Computed values

With PBE+rVV10L, we obtain for InWO3 (indium tungsten oxide) in No. 221 (+1.5% uniaxial strain along [001]) an average volume per atom of 13 A^3/atom.
With DFT-LDA, we obtain for NiBrI in No. 160 (+2% biaxial strain in the (0001) plane) a maximum site-projected spin moment of 1.214 μ_B.
Calculations on monoclinic GaAlO3 (+1.2% biaxial strain in the (010) plane) with GGA-PBE yield a min. optical phonon freq. at Γ (imag. as negative) of 120.6 cm⁻¹.
With r²SCAN, we obtain for K4HgAs2 (potassium mercury arsenide) in No. 166 (remark: doubtful) a directionally averaged hole effective mass (harmonic mean) of 2.072 m_e.
Calculations on rock-salt LaP in No. 225 with PET-OMat-S (machine-learned potential) yield an average volume per atom of 28 A^3/atom. Experimentally, it has a volume of 27.34 Å³/atom (diffraction).
Calculations on Cd4HgTe5 in Cm with MACE-MPA-0+D3(BJ) (machine-learned potential) yield a min. optical phonon freq. at Γ (imag. as negative) of 23.04 cm⁻¹.
Calculations on TiWO5 (titanium tungsten oxide) in No. 31 (+1.2% biaxial strain in the (001) plane) with r²SCAN yield an average volume per atom of 13 A^3/atom.
With MACE-MPA-0 (machine-learned potential), we obtain for In4GaP4As in No. 44 (remark: without LO-TO splitting) a highest-frequency Γ mode without LO–TO splitting of 328 cm⁻¹.
Calculations on 4H-Cu (+1.5% uniaxial strain along [11-20]) with EAM (force field) yield an E_strained − E_unstrained of 0.967 meV atom⁻¹ and a longitudinal stress in uniaxial tension (+) or compression (−) of 1.726 GPa.
Calculations on Pb2SnTiO6 (lead tin titanium oxide) in No. 123 with GGA-PBE (remark: doubtful: it includes the strain energy of another functional's geometry) yield a formation energy of -1.8 eV per atom.
With rev-vdW-DF2, we obtain for ScBN2 in No. 187 an average volume per atom of 10 A^3/atom.
Calculations on Ga2S3 (gallium sulfide) in No. 167 (+3.6% biaxial strain in the (0001) plane, other dimensions held) with CHGNet 0.3.0 (machine-learned potential) yield a min. optical phonon freq. at Γ (imag. as negative) of -51.15 cm⁻¹.
Calculations on CaCo2O4 (calcium cobalt oxide) in No. 62 (-0.5% uniaxial strain along [100]) with DFT-LDA yield a calculated bandgap of 0.2 eV.
With GGA-PBEsol, we obtain for MgCeRu2O6 (magnesium cerium ruthenium oxide) in No. 155 (at 2 GPa) an average DOS within approximately ±0.2 eV of the Fermi level of 0.587 states/eV per atom, a near-EF spin polarization of -39.83 % and a maximum site-projected spin moment of 0.699 μ_B.
Calculations on Hf2Au in I4/mmm with GGA-PBE yield an average DOS within approximately ±0.2 eV of the Fermi level of 0.365 states/eV per atom and an average electron speed at the Fermi level of 4.842 10⁵ m/s.
Calculations on Ca2CdZnS4 (calcium cadmium zinc sulfide) in No. 123 with PET-OMAD-S (machine-learned potential) yield an average volume per atom of 20 A^3/atom.